Calculated properties

At the GGA-PBEsol level, SrBaNBr (R3m) shows a lattice parameter along the a axis of 3.974 Å and a c-axis length of 22.77 Å.
According to GGA-PBEsol, cadmium substituting for indium in orthorhombic InS (Pnnm) (6.25% Cd) has a lattice parameter along the a axis of 4.206 Å, a unit-cell parameter b of 10.84 Å, a c-axis length of 3.939 Å, an average distance from the dopant site to its 4 nearest neighbors of 2.642 Å and an atomic volume change ΔΩ/Ω$_0$ of -2.809 %.
At the GGA-PBEsol level, Cr2FeRuN (P4/mmm) (remark: doubtful) shows a lattice parameter along the a axis of 3.764 Å, a c-axis length of 3.670 Å, a mass per unit volume of 8.779 g cm⁻³, an average distance from each atom to its closest neighbor of 2.012 Å, an average nearest-neighbor distance around Fe (CN = 2) of 1.835 Å and an average nearest-neighbor distance around Ru (CN = 2) of 2.628 Å.
At the r²SCAN level, oxygen substituting for nitrogen (site 3 of 3) in Al$_5$GaN$_6$ (P31m) (16.7% O) shows a lattice parameter along the a axis of 5.422 Å, a c-axis length of 5.111 Å, an average distance from the dopant site to its 4 nearest neighbors of 1.973 Å and an atomic volume change ΔΩ/Ω$_0$ of 2.687 %.
At the r²SCAN level, germanium substituting for boron (next to 1 N) in B$_2$NP (R3m) (1 in 26) shows a lattice parameter along the a axis of 2.933 Å, a c-axis length of 14.56 Å, a mean dopant–nearest-neighbour distance of 1.846 Å and an atomic volume change ΔΩ/Ω$_0$ of 2.736 %.
Experimentally, GeSb2Te4 (R-3m) has a = 4.252, c = 41.13 Å (21-layer polytype, powder, X-ray diffraction) and a density of 6.467 g/cm³ (stable, layered, calculated from lattice parameters). At the GGA-PBEsol level, GeSb2Te4 (R-3m) shows a lattice parameter along the a axis of 4.245 Å, a c-axis length of 38.82 Å, a mass per unit volume of 6.798 g cm⁻³, an average distance from each atom to its closest neighbor of 2.980 Å and a minimum atomic pair distance r$_{min}$ of 2.932 Å.
According to GGA-PBE, a hafnium substitutional (14-fold site) in Ti (Cmmm) (under +3% of biaxial strain in the (10-10) plane, 2.78% Hf) has a lattice parameter along the a axis of 4.717 Å, a unit-cell parameter b of 7.810 Å, a c-axis length of 2.916 Å, an average distance from the dopant site to its 14 nearest neighbors of 3.049 Å and an atomic volume change ΔΩ/Ω$_0$ of 0.417 %.
According to GGA-PBEsol, antimony substituting for titanium in tetragonal TiPbO$_3$ (under +2% of biaxial strain in the (001) plane, 1 in 8) has a lattice parameter along the a axis of 3.952 Å, a c-axis length of 4.017 Å, an average distance from the dopant site to its 6 nearest neighbors of 1.995 Å and an atomic volume change ΔΩ/Ω$_0$ of -0.377 %.
According to GGA-PBE, oxygen substituting for nitrogen in osbornite (TiN) (6.25% O) has a lattice parameter along the a axis of 4.253 Å, an average distance from the dopant site to its 6 nearest neighbors of 2.230 Å and an atomic volume change ΔΩ/Ω$_0$ of 0.379 %.
According to GGA-PBE, Zr$_3$CN$_2$ (P$\bar{3}$m1) has a lattice parameter along the a axis of 3.281 Å, a c-axis length of 8.024 Å, a mass per unit volume of 6.962 g cm⁻³, an average distance from each atom to its closest neighbor of 2.302 Å and a minimum atomic pair distance r$_{min}$ of 2.293 Å.
According to GGA-PBEsol, HfTiO4 (Pmc21) has a lattice parameter along the a axis of 3.849 Å, a unit-cell parameter b of 9.296 Å and a c-axis length of 6.132 Å.
At the GGA-PBE level, silicon substituting for aluminum in 2H-AlCuO$_2$ (P6$_3$/mmc) (1 in 8) shows a lattice parameter along the a axis of 2.861 Å, a c-axis length of 11.59 Å, an average distance from the dopant site to its 6 nearest neighbors of 1.836 Å and an atomic volume change ΔΩ/Ω$_0$ of 0.085 %.